Langmuir–Hinshelwood step H₂* + Cl* → HCl* + H* on Al/Ni-terminated NiAl(110)
functional: rev-vdW-DF2
remark: this method missed its lab check; DFT didn't follow the whole path
Ea relative to separately adsorbed reactants: 0.84 eV

Si(110) with a full monolayer of H, one bound to each top Si atom, C atom (in C5H9O2; bonded to 3 H and C; one of 2 alike) of reacted acetylacetone (enol) (turned into C5H9O2 (with H from the slab, on Si)), coverage 0.80 per nm²
functional: r²SCAN ΔSCF on r²SCAN+rVV10 geometries
remark: not checked against measurements; other products may be lower
ΔEB(C 1s) relative to C bound to 3 H and C (non-H neighbor at 1.50 Å) in the free Hacac molecule: -1.38 eV
initial-state part of the C 1s shift (relative to C bonded to 3 H and C in gaseous Hacac, 1.50 Å from its heavy neighbour): 0.00 eV
final-state (screening) part of the C 1s shift (relative to C bonded to 3 H and C in gaseous Hacac, 1.50 Å from its heavy neighbour): -1.38 eV

otherwise clean GaAs(001)-c(4×4)β, reaction H* → H(g) (desorption of a radical) at a surface As atom, a neighbouring As bears nothing, the dimer is the middle one of its block, 1.28 nm² cell
functional: r²SCAN+rVV10
remark: includes a rearrangement of the surface; the surface rearranged as it relaxed
length of the As-H bond before it breaks: 1.53 Å

dissociative electron ionisation of an isolated GeH₂(NH₂) molecule into GeH(NH₂)⁺, atomic hydrogen and 2 outgoing electrons
functional: ωB97M-V//ωB97X-D3(BJ)
remark: not checked against measurements
thermochemical onset at 0 K: 10.35 eV

bare monoclinic HfO2(-111), C atom (bonded to 3 H and Al) of intact adsorbed AlMe2Cl, coverage 0.76 per nm²
functional: r²SCAN on r²SCAN+rVV10 geometries
Bader effective charge of carbon in the ground state: -0.75 e
final-state Bader charge of C, including the core-hole charge: -1.37 e
adsorbate Bader electron gain in the core-hole state (overstates charge transfer): 0.11

gaseous BiI, name: bismuth monoiodide
functional: binary-encounter-Bethe (BEB) theory on Hartree-Fock orbitals with an ωB97M-V threshold
remark: not checked against measurements
electron-impact ionisation rate coefficient for Maxwellian electrons at kT = 2 eV: 1.2e-15 m³/s
electron-impact ionisation rate coefficient for Maxwellian electrons at kT = 3 eV: 6.8e-15 m³/s
electron-impact ionisation rate coefficient for Maxwellian electrons at kT = 5 eV: 3.1e-14 m³/s
electron-impact ionisation rate coefficient for Maxwellian electrons at kT = 10 eV: 1.1e-13 m³/s

BN [P-6m2, hexagonal]
functional: rev-vdW-DF2
mean atomic volume: 8.9 Å³ per atom
experimental value: BN (F-43m): volume = 5.91 Å³/atom (diffraction)

ZrO₂:Ti (Pca2₁, Ti on 25% of cation sites), stress-free, one quasi-random Zr24Ti8O64 cell
functional: r²SCAN+rVV10
average Born effective charge of Ti: 5.44 e
average Born effective charge of Zr: 5.47 e
average Born effective charge of O: -2.73 e

monoclinic ZrO₂, O-site Te (Te(O)), on the O site with 4 Zr neighbours at a mean 2.21 Å, net spin 1 μB at charge +5 and 0 μB at charge +4, in a metastable form at charge +4
functional: DD-r²SCAN
remark: it has rearranged away from the named sites; one charge is never the lowest (negative U); an unsure charge correction
configuration-coordinate difference ΔQ between the q = +5 and q = +4 equilibrium geometries: 3.09 amu^½ Å
maximum atomic displacement between charge states +5 and +4: 0.34 angstrom

clean (0001)-oriented α-Al₂O₃ surface, F atom (bonded to Al of the surface; one of 2 alike) of reacted SiF2 (split into Si (on O) and 2 × F (on Al)), coverage 0.73 per nm²
functional: PBEsol ΔSCF on r²SCAN+rVV10 geometries
remark: not checked against measurements; other products may be lower
F 1s core-level shift with respect to Si-bound F in gaseous SiF₂: -4.22 eV

gaseous SiCl(SMe2), name: chloro(dimethyl sulfide)silicon
functional: ωB97M-V//ωB97X-D3(BJ)
remark: not checked against measurements
adiabatic IP: 6.05 eV

a-In-Ga-Zn-O (In:Ga:Zn = 10:1:1) containing an O_i defect, at a site where it rests at charge 0 as a peroxide ion, with O bonded to In at 2.28 Å, In at 2.28 Å, and O bonded to Ga at 1.92 Å, In at 2.23 Å, In at 2.60 Å
functional: HSE06
remark: a learned potential made the glass; not checked against measurements, and a related check on crystals missed; the RPA puts such levels lower in energy; one site in one model; includes a lasting rearrangement of the glass
(0/−2) thermodynamic transition level below the conduction band edge: 0.62 eV

a-InGaZnO₄ (cooling rate 270 K/ps), Zn atom (bonded to 3 O and 1 H; to 4 O without the defect; 1.97 Å from the defect) at an O vacancy holding one H (charge -1; as H on metal; the missing O was bonded to 1 In, 1 Ga and 2 Zn; nearest metals Ga at 1.9 Å, In at 2.2 Å, Zn at 2.2 Å, Zn at 2.7 Å and Zn at 3.6 Å)
functional: r²SCAN
remark: not checked against measurements; a learned potential made the glass; it may ionize in a larger cell; metals trap two of the electrons, and in HSE06 such forms are almost never as stable as charge +1; without the cell's charged background, about 0.2 eV higher per unit of positive charge; with the core hole its sign may differ
Zn 1s binding energy shift in the initial-state approximation, relative to the Zn mean in the pristine film: 0.44 eV
Zn 1s binding energy shift without final-state effects, relative to the same atom in the absence of the defect: 0.57 eV

the aqueous conversion of [Y(HPO4)(H2O)8]⁺ (capped square antiprismatic, singlet, ligand bound by 1 phosphoryl O, protonated at phosphoryl O) to [Y(HPO4)(H2O)7]⁺ (square antiprismatic, singlet, ligand bound by 1 phosphoryl O, protonated at phosphoryl O), balanced by liquid water; ligand, in any protonation state: phosphate
functional: LC-ωPBE-D3(BJ)/SMD//B3LYP-D4 with no outer waters
remark: not checked against measurements
ΔG°(25 °C): -14.4 kJ/mol

a-Si₃N₄ slab terminated by NH₂ (4.3 nm⁻²) and NH (4.3 nm⁻²), reaction NH2* + HCOOH → O2CH* + NH3, 1.16 nm² cell, gas at 10 Pa
functional: transition-state theory on ωB97M-V//r²SCAN+rVV10
remark: r2SCAN+rVV10 missed its lab check on sticking probabilities; its edge-sharing tetrahedra may be unusually reactive; one patch of a glass that a learned potential made; the slab has a lower form
Ea(from adsorbed state, 250 °C) in the Arrhenius rate law: 0.91 eV
common logarithm of the forward reaction rate coefficient (per second, from the adsorbed state) at 250 °C: 4.8
log10(k_rev/s⁻¹) at 250 °C: 4.6
decadic logarithm of the reaction probability per incident molecule at 250 °C: -4.6

amorphous phase of In-Ga-Zn-O with 1:3:6 cation stoichiometry, Zn atom (bonded to 4 O; 3.57 Å from the defect) at an O vacancy holding two H (charge 0; as two H on metals; the missing O was bonded to 1 Ga and 3 Zn; nearest metals Ga at 1.9 Å, Zn at 2.0 Å, Zn at 2.0 Å, Zn at 2.3 Å and Ga at 3.4 Å)
functional: r²SCAN
remark: not checked against measurements; a learned potential made the glass; with the core hole its sign may differ
Zn 1s binding energy shift in the initial-state approximation, relative to the Zn mean in the pristine film: 0.34 eV
Zn 1s binding energy shift without final-state effects, relative to the same atom in the absence of the defect: -0.05 eV

a-TiO₂ with an OH site density of 4.1 sites/nm², reaction O-H* + Hf(NMe2)4 → O-Hf(NMe2)3* + HNMe2 (Hf(NMe2)4 = tetrakis(dimethylamido)hafnium) at a full inhibitor layer of pyridine (bound by pyridine + H* → C5H6N*; 1.4 per nm²), 1.46 nm² cell
functional: rev-vdW-DF2//r²SCAN+rVV10
remark: not checked against measurements; from a constrained structure, not a true saddle; one patch of a glass that a learned potential made; the reference layer relaxed to a lower form
ETS relative to the separated reactants: -0.85 eV
activation barrier from the adsorbed state: 0.60 eV
inhibitor-induced shift in transition-state energy (inhibited minus uninhibited surface, each at its best site): 0.92 eV

a-SiO₂ with an OH site density of 4.1 sites/nm², tricarbonyl(cycloheptatriene)molybdenum adsorbed on a full inhibitor layer of butylphosphonic acid (bound by BuPO3H2 + OH* → PC4H10O3* + H2O; 3.4 per nm²), less one molecule per cell,, 1.45 nm² cell
functional: r²SCAN+rVV10
remark: not checked against measurements; one patch of a glass that a learned potential made; the slab has a lower form
molecular ΔE_ads (negative for binding): -0.64 eV

amorphous Y₂O₃ with one added K atom, charge +1, mean over cells
functional: r²SCAN+rVV10 on r²SCAN geometries
remark: not checked against measurements; a learned potential made the glass
barrier for 10 Å migration out of its deepest site: 3.48 eV

I4/mmm Pt2Si(112) with one adsorbed Cl atom per cell, 137 Å² surface cell
functional: PBEsol + SOC + Boltzmann transport
remark: the same calculation in r2SCAN missed its lab check on pure metals
1 - p (0 for a specular surface): 0.871
resistivity size-effect coefficient per surface, Δρ × t, thick-film limit, average over current directions: 27.13 μΩ cm nm
resistivity size-effect coefficient per surface, Δρ × t, thick-film limit, transport along [11-1]: 23.42 μΩ cm nm
resistivity size-effect coefficient per surface, Δρ × t, thick-film limit, transport along [1-10]: 30.86 μΩ cm nm
diffuse scattering cross section per defect: 7.9 Å²
Δ(ρt) relative to the clean surface, per defect per nm²: 2.47 μΩ cm nm

amorphous Zr2Al2O7, reaction Zr-O + H2O → Zr-OH + H-O of one molecule with one Zr-O bond, at one 2.28 Å bond picked as typical, with the attacked Zr bonded to 8 O, and the leaving O to 2 Al and 2 Zr at angles of 99°, 102° and 135° to the bond
functional: transition-state theory on r²SCAN+rVV10
remark: not checked against measurements; a learned potential made the glass; other bonds change too; the search is unsure in glasses with a metal; the highest of 2 saddles; rough, as the saddle's unstable mode wasn't resolved; the attacked bond doesn't fully break; a higher saddle may lie on the way; no tunnelling or back reaction
lg k at 400 °C (rate constant k in s⁻¹, reactant molecule already beside the bond): 10.7
common logarithm of the rate per bond in s⁻¹ at sorption equilibrium with 1 bar of gas at 400 °C: -12.2
lg k at 900 °C (rate constant k in s⁻¹, reactant molecule already beside the bond): 11.6
common logarithm of the rate per bond in s⁻¹ at sorption equilibrium with 1 bar of gas at 900 °C: -5.3

Mn substituting for Cu at the Σ5 (310)[001] symmetric tilt grain boundary in θ-CuAl2, one solute atom per 0.91 nm²
functional: PBEsol
remark: not checked against measurements
ΔW_sep per solute atom (Rice-Wang), solute at the most stable site of either fracture surface, negative for embrittlement: 0.53 eV

LiNbO₃ [R3c, rhombohedral], LiNbO3-type structure, in tension along [0001], other stresses relaxed
functional: r²SCAN
remark: past the first instability in r2SCAN
lateral strain ε_lat normal to the plane containing the load axis and [2-1-10] at 27.5% longitudinal tensile strain: -2.1 %

the gas-phase reaction CH2CHCHCCCH2 → CH2CHCCCCH + H2
functional: transition-state theory on ωB97M(2)//PBE0-D3(BJ) with Lindemann falloff
remark: the same calculation in ωB97M-V missed its lab check on main-group rates
lg(k/s⁻¹) at 300 °C in 100 Pa of N₂: -18.2

wurtzite-type Al₀.₇₅Sc₀.₂₅N with magnesium substituted on 8.33% and titanium on 8.33% of the cation sites, stress-free, one quasi-random Al28Sc12Ti4Mg4N48 cell
functional: r²SCAN+rVV10
average Born dynamical charge of Al transverse to the c axis: 2.65 e
average cc component of the Born effective charge tensor of Al: 2.79 e
average Born dynamical charge of Ti transverse to the c axis: 3.51 e
average cc component of the Born effective charge tensor of Ti: 3.87 e
average Born dynamical charge of Sc transverse to the c axis: 3.03 e
average cc component of the Born effective charge tensor of Sc: 3.32 e

a free-standing (111) film of 5 cation layers cut from polar orthorhombic (Pca21) Hf0.5Zr0.5O2, polar axis c, Hf and Zr in alternate planes, at +1.5% biaxial strain, bare
functional: r²SCAN+rVV10
remark: not checked against measurements; the k-mesh can miss a band edge
ionization energy at the positive polar face: 5.78 eV
IE of the P⁻ face: 7.06 eV
EA of the positively polarized surface: 2.64 eV
EA of the negatively polarized surface: 3.92 eV
calculated band gap (counting any surface states): 3.14 eV

amorphous indium-zinc oxide (1:3 In:Zn), In atom (bonded to 5 O at 2.09 to 2.32 Å), defect-free, quenched sample 2
functional: LAK on r²SCAN geometries
remark: such values missed their lab check, which had only other elements; a learned potential made the glass
quadrupole coupling constant C_Q of ¹¹⁵In: -223 MHz

amorphous phase of In-Ga-Zn-O with 1:2:1 cation stoichiometry, O atom (bonded to 3 Ga; 2.59 Å from the defect) at an O vacancy (charge 0; the missing O was bonded to 3 Ga; nearest metals Ga at 1.6 Å, Ga at 1.6 Å, Ga at 2.4 Å, Ga at 3.2 Å and Zn at 3.4 Å)
functional: LAK on r²SCAN geometries
remark: such values missed their lab check; a learned potential made the glass
C_Q (e²qQ/h) of ¹⁷O: 4.71 MHz

gas-phase reaction WCl5(SMe) → WCl5 + SMe
functional: CCSD(T)//PBE0-D3(BJ)
remark: not checked against measurements; spin-orbit coupling is treated only roughly
bond dissociation enthalpy at 298 K: 140.8 kJ/mol

Al₃Sc [Pm-3m, cubic], substitutional Mg solute on the Sc site at a coherent (111) twin boundary, a mirror twin, relative to its site in the bulk
functional: PBEsol on rescaled r²SCAN geometries (VASP)
remark: not checked against measurements
segregation energy at a site with 12 aluminum neighbours, 0.0 Å from the fault centre: -0.105 eV
segregation energy at a site with 12 aluminum neighbours, 2.3 Å from the fault centre: -0.112 eV

amorphous phase of In-Ga-Zn-O with 5:1:3 cation stoichiometry, O atom (bonded to 2 Ga and 2 Zn; 3.23 Å from the defect) at interstitial H (charge +1; as a hydroxyl; nearest metals Ga at 2.4 Å, Zn at 2.5 Å, Zn at 2.6 Å, Zn at 3.1 Å and Ga at 3.2 Å)
functional: HSE06 on r²SCAN geometries
remark: such values missed their lab check; a learned potential made the glass; includes a lasting rearrangement of the glass
C_Q (e²qQ/h) of ¹⁷O: 3.47 MHz

adsorbed CHNH₂ on W(110)
functional: RPBE//rev-vdW-DF2
remark: the same calculation in rev-vdW-DF2 missed its lab check
formation energy relative to CH₄(g), NH₃(g) and H₂(g): 0.92 eV